Simulation summary

* monoclinic Sb₂TeSe₂ (space group Pm, #6): rev-vdW-DF2 mean atomic volume 30 A^3/atom [lab value: Sb2TeSe2 (R3m): volume = 28.79 Å³/atom (diffraction)]
* NaLiPt2 (space group Imm2): r2SCAN meta-GGA mean atomic volume 15 A^3/atom
* cubic RaIrSb (space group P2₁3, #198): DFT (PBEsol) mean atomic volume 29 A^3/atom
* rhombohedral NaCu₂ZnS₃ (space group R3m, #160): r2SCAN meta-GGA mean atomic volume 18 A^3/atom
* trigonal CrTeCl (space group P3m1, #156): r2SCAN+rVV10 mean atomic volume 25 A^3/atom
* hexagonal In₄NbMoS₄ (space group P-6m2, #187): vdW-DF3-opt2 mean atomic volume 22 A^3/atom
* rhombohedral KIrTe₂ (space group R-3m, #166): r2SCAN+rVV10 mean atomic volume 28 A^3/atom
* tetragonal NaNiAs (space group P4/nmm, #129): DFT (PBEsol) mean atomic volume 18 A^3/atom
* orthorhombic HfTiMo (space group Imma, #74): r2SCAN meta-GGA mean atomic volume 18 A^3/atom
* rhombohedral CaMg₂GaN₃ (space group R3m, #160): r2SCAN meta-GGA mean atomic volume 13 A^3/atom
* Ti3Pt5 (space group Ibam): r2SCAN meta-GGA mean atomic volume 15 A^3/atom [lab value: volume = 15.21 Å³/atom (diffraction)]
* YAl2C2 (space group P-3m1): r2SCAN meta-GGA mean atomic volume 13 A^3/atom
* spinel Y₂CdS₄: r2SCAN+rVV10 mean atomic volume 25 A^3/atom
* orthorhombic SrCaPd₂H₄ (space group Pmma, #51): r2SCAN meta-GGA mean atomic volume 13 A^3/atom
* NaLi2SF (space group P4/mmm): HSE06+D3 mean atomic volume 13 A^3/atom
* rhombohedral Cs₃Sc₂Cl₉ (space group R-3c, #167): r2SCAN+rVV10 mean atomic volume 29 A^3/atom [lab value: volume = 30.13 Å³/atom (diffraction)]
* trigonal SrCd₂Bi₂ (space group P-3m1, #164): r2SCAN meta-GGA mean atomic volume 33 A^3/atom
* tetragonal LaReSi (space group P4/nmm, #129): r2SCAN meta-GGA mean atomic volume 22 A^3/atom
* Zr3B5C (space group P-62m): r2SCAN meta-GGA mean atomic volume 10 A^3/atom
* cubic Ca₂MgCd (space group Fm-3m, #225): DFT (PBE) mean atomic volume 30 A^3/atom
* trigonal Cs₃Sn₂Br₉ (space group P-3m1, #164): r2SCAN+rVV10 mean atomic volume 36 A^3/atom
* cubic CrAl₄ (space group Im-3m, #229), no spin: r2SCAN meta-GGA mean atomic volume 18 A^3/atom
* K4SrSi3O9 (space group Ama2): r2SCAN meta-GGA mean atomic volume 15 A^3/atom
* hexagonal MgNi₃In₂ (space group P6/mmm, #191): r2SCAN meta-GGA mean atomic volume 17 A^3/atom